[DFT-PBEsol] Ga2SeTe3Tl2 in Pmm2, pressure: 4.5 GPa: lattice parameter a = 3.975 Å, b = 5.853 Å, lattice parameter c = 8.476 Å, calculated density = 8.504 g cm⁻³, mean nearest-neighbour distance = 2.776 Å
[PBE0@PBE] gallium aluminum nitride (GaAl2N3) in P3m1, -0.5% equibiaxial strain in (0001): theoretical band gap E_g = 4.99 eV; vs experiment: GaAl2N3 (alloy, P63mc): band gap 4.87 eV (film, optical transmittance and reflectance)
[SCAN] indium gallium aluminum antimonide (In2GaAlSb4) in P-4m2: theoretical direct band gap = 0.147 eV
[CHGNet 0.3.0 (machine-learned potential)] BiSbTe3, two-dimensional crystal, in-plane uniaxial ε = -1.5%, ⊥ shortest lattice translation: strain-induced change in total energy = 0.333 meV atom⁻¹, uniaxial stress (tension positive) = -0.223 N/m
[DFT (LDA)] AsBa2O6Ta in P4/mmm: mean atomic volume = 13.6 A^3/atom
[DFT-r2SCAN] calcium zinc oxide (Ca5ZnO6) in P-6m2: theoretical direct band gap = 2.978 eV
[optB88-vdW] Y3Sc4N7 in R-3m, R-3m order with 29% unlike pairs (remark: doubtful: it includes the strain energy of another functional's geometry): configurational energy (R3m ordering taken as zero) = -0.168 meV atom⁻¹
[HSE06@PBE] BrO3, two-dimensional crystal: theoretical direct band gap = 2.599 eV
[GFN1-xTB (tight binding)] titanium gallium nitride (TiGa3N4) in Pm-3m: G_Hill = 76.02 GPa, E_Hill = 187.8 GPa, stiffness matrix element C11 = 225.3 GPa, stiffness matrix element C12 = 64.62 GPa, stiffness matrix element C44 = 73.26 GPa, Hill-averaged Poisson ratio = 0.235
[DFT-PBE] rock-salt CaS, +1.5% equibiaxial strain in (001) (remark: doubtful): average electron effective mass = 0.44 mₑ
[DFT-PBE] calcium nickel aluminum phosphide (Ca5NiAl4P5) in P3m1: largest atomic spin magnetic moment = 0.000 μB
[DFT-r2SCAN] barium calcium tungsten oxide (Ba2CaWO6) in I4/m, -3% equibiaxial strain in (110) (remark: doubtful): orientationally averaged effective hole mass (harmonic average) = 2.663 mₑ
[PET-OMat-S (machine-learned potential)] α-quartz O2Si: mean atomic volume = 13.3 A^3/atom; vs experiment: volume 13.03 Å³/atom (diffraction)
[DFT-HSE06] cadmium tin oxide (CdSn2O3), two-dimensional crystal, cell parameters taken from MgSn2O3: ionization potential = 5.24 eV
[DFT-PBE] O5Sr2Te in C2/c (remark: doubtful): orientationally averaged effective hole mass (harmonic average) = 4.236 mₑ
[DFT (LDA)] MoSeTe, two-dimensional crystal, +2.4% equibiaxial in-plane strain (remark: doubtful): orientationally averaged effective hole mass (harmonic average) = 0.584 mₑ
[DFT-PBE] NdS in Fm-3m, +1.2% uniaxial strain along [001]: near-Fermi-level density of states (DOS, window half-width ≈ 0.2 eV) = 1.849 states/eV per atom, average band velocity magnitude at E_F = 1.284 10⁵ m/s, electron spin polarization in an energy window around E_F = 84.73 %, largest atomic spin magnetic moment = 3.370 μB, strain-induced change in total energy = 1.844 meV atom⁻¹, uniaxial stress σ (positive in tension) = 1.831 GPa
[DFT-PBEsol] AuAg2CuIn12 in Pmm2, +1.6% biaxial strain in the (100) plane, other dimensions held: near-Fermi-level density of states (DOS, window half-width ≈ 0.4 eV) = 0.365 states/eV per atom, average in-plane stress (tensile positive) = 1.676 GPa
[rigid-ion Morse (force field)] O6Si2Ti in C222, pressure: 4 GPa: lowest zone-center optical phonon frequency (negative if imaginary) = -109.2 cm^-1
[HSEsol] SSeSn2Te2 in P3m1: theoretical band gap E_g = 0.00 eV
[DFT-r2SCAN] O4SiZr in P312 (remark: doubtful: it includes the strain energy of another functional's geometry): heat of formation = -3.24 eV/atom; vs experiment: O4SiZr (phase not stated): formation enthalpy -2033.4 kJ/mol (298 K)
[DFT-PBE] D022 Al3V (remark: doubtful): near-Fermi-level density of states (DOS, window half-width ≈ 0.2 eV) = 0.198 states/eV per atom
[MACE-MPA-0 (machine-learned potential)] Li2TaNbS6 in R3: stiffness matrix element C11 = 55.74 GPa, stiffness matrix element C12 = 39.47 GPa, stiffness matrix element C13 = 25.64 GPa, stiffness matrix element C33 = 86.54 GPa, stiffness matrix element C44 = -21.33 GPa
[HSE06@PBE] hexagonal SZn: theoretical direct band gap = 3.458 eV; vs experiment: band gap 3.91 eV (2H, 2 K, gap at Gamma)